4Hb-TaS2 (space group P63/mmc); rev-vdW-DF2; volume: 19 Å³ per atom [experiment: TaS2 (Fmm2): volume = 35.06 Å³/atom (diffraction)]
4H-ZnS (space group P63mc); DFT (r2SCAN); volume: 20 Å³ per atom [experiment: volume = 19.81 Å³/atom (4-layer polytype, diffraction)]
Nb4SiTe4 (space group Pbam); r2SCAN+rVV10; volume: 26 Å³ per atom
Ca5Al2 (space group P21/m); DFT (r2SCAN); volume: 33 Å³ per atom
SnSb2Te4 (space group R-3m); vdW-DF-cx; volume: 32 Å³ per atom [experiment: volume = 31.94 Å³/atom (diffraction)]
tetragonal Cr2GeO6 (space group P42/mnm); r2SCAN+U; volume: 9 Å³ per atom
filled skutterudite CaOs4Sb12 (space group Im-3); DFT (r2SCAN); volume: 24 Å³ per atom
orthorhombic CuZn2F5 (space group Cmcm); r2SCAN0; volume: 12 Å³ per atom